## MgBe2B2 (P-3m1, trigonal)
r2SCAN results
average volume per atom: 10.5 Å3/atom

## LaCd2SbO6 (R3)
DD-r²SCANH with spin-orbit coupling results
calculated electronic band gap: 4.40 eV

## SrCaCu4Ga2 (R-3m, rhombohedral)
r²SCAN+rVV10 results
current spin polarization P (majority minus minority): 0.0 %
Fermi velocity (RMS average): 7.58 10⁵ m/s
minimum plasma energy ħω_p over all directions: 2.61 eV
ρ0λ: 12.4 10⁻¹⁶ Ω m²
resistivity times electron mean free path along the axis where the product is smallest: 9.3 10⁻¹⁶ Ω m²
ρλ along the worst axis: 36.0 10⁻¹⁶ Ω m²

## orthorhombic zinc germanium nitride (Pna2_1, orthorhombic)
r²SCAN+rVV10 results
formation energy per atom: -0.40 eV atom⁻¹

## KRhTe2 (P-3m1, trigonal)
r²SCAN+rVV10 results
average volume per atom: 27.7 Å3/atom

## Cs2MgGeCl6 (Fm-3m)
LDA results
TD-DFT optical penetration depth δp at λ = 30.4 nm: 129.0 nm
TD-DFT optical penetration depth δp at λ = 58.4 nm: 11.7 nm
TD-DFT reflectivity R at λ = 30.4 nm: 0.35 %
TD-DFT reflectivity R at λ = 58.4 nm: 12.4 %
1/e absorption depth at 30.4 nm normalised to that at 58.4 nm: 11.0

## KCrHfS4 (P2/m, monoclinic)
r2SCAN results
total magnetic moment per atom: 0.00 Bohr magnetons per atom

## β-gallium(III) selenide (Cc, monoclinic)
optB86b-vdW results
crystallographic density Dx: 5.00 g/cm^3
decomposition energy ΔEd (compound minus competing phases): -20 meV/atom

## SrBi3 (I4/mmm, tetragonal), compare: mixture
BEEF-vdW against the same mixture results
BEEF-vdW energy relative to the mixture of competing phases: 42 meV/atom

## Li2ThCl6 (P-31m)
LDA results
TD-DFT optical penetration depth δp at λ = 30.4 nm: 106.2 nm
TD-DFT optical penetration depth δp at λ = 58.4 nm: 11.2 nm
TD-DFT reflectivity R at λ = 30.4 nm: 0.41 %
TD-DFT reflectivity R at λ = 58.4 nm: 6.3 %
1/e absorption depth at 30.4 nm normalised to that at 58.4 nm: 9.5

## KLiHfSe3 (Cmcm, orthorhombic)
PET-MAD, harmonic (on a structure that the potential relaxed and DFT didn't) results
lowest Γ-point optical phonon frequency from a machine-learned potential (negative if imaginary): 39 cm-1
highest Γ-point phonon frequency without LO-TO splitting (machine-learning potential): 453 cm-1
lowest phonon frequency at cell-doubling wavevectors from a machine-learning potential (negative if imaginary): 21 cm-1
MLIP minimum phonon frequency ω_min (negative if imaginary, otherwise 0): 0 cm-1
highest phonon frequency from a machine-learned interatomic potential: 457 cm-1
mean phonon frequency ⟨ω⟩ (MLIP): 170 cm-1

## Hf3Si2 (P4/mbm, tetragonal)
r2SCAN results
total magnetic moment per atom: 0.00 Bohr magnetons per atom

## KTeO3 (Fm-3m, cubic)
r2SCAN results
formation energy per atom: -1.34 eV atom⁻¹

## HgPd2Se3 (R-3m, rhombohedral)
HSE06 results
calculated direct gap Eg^dir: 0.72 eV

## Na4SrP2 (R-3m)
DD-RSH-CAM with spin-orbit coupling results
calculated electronic band gap: 1.79 eV

## LiTi2In2 (I4/mmm, tetragonal)
PBE results
formation energy per atom: -0.16 eV atom⁻¹

## Ba2AgAuPb6 (Amm2)
r2SCAN results
crystallographic density Dx: 9.48 g/cm^3
decomposition energy ΔEd (compound minus competing phases): 6 meV/atom
cohesive energy per atom: 3.16 eV atom⁻¹
DOS at the Fermi level: 0.32 per eV per atom

## In2(BF4)F (P-1, triclinic)
r2SCAN results
crystallographic density Dx: 4.12 g/cm^3
decomposition energy ΔEd (compound minus competing phases): 13 meV/atom
cohesive energy per atom: 4.42 eV atom⁻¹

## Cs2LiVO4 (Pmn2_1, orthorhombic)
r²SCAN+rVV10 results
average volume per atom: 18.0 Å3/atom
measured: Cs2LiVO4 (Cmc21): volume 19.02 Å³/atom (diffraction)

## KNa2LuF6 (P21)
r2SCAN results
formation energy per atom: -3.53 eV atom⁻¹

## BiCd2O2(AsO4) (Cmc2_1, orthorhombic)
r2SCAN results
electron band mass: 1.01 m_0

## Sr9In5 (P4/mmm), wavelength: 555, thickness: 10
PBEsol results
CIE 1976 colour parameter b*: 6
chroma √(a*² + b*²): 6
solar absorptance of a flat surface: 36 %
visible light transmittance of a film 10 nm thick: 48 %
hyperbolic bandwidth: 0.00 eV
ΔR between polarizations at 555 nm: 11 points

## Sc3Tc (P4/mmm, tetragonal)
r2SCAN results
highest magnetic moment on any atom: 0.57 μ_B
spontaneous magnetization: 0.00 T
magnitude of the spin polarisation P at the Fermi energy: 0.0 %
magnetic energy difference ΔE = E_other − EFM (lowest-energy other order): -12 meV per magnetic atom

## YbPtZn (Pnma)
r2SCAN results
total magnetic moment per atom: 0.00 Bohr magnetons per atom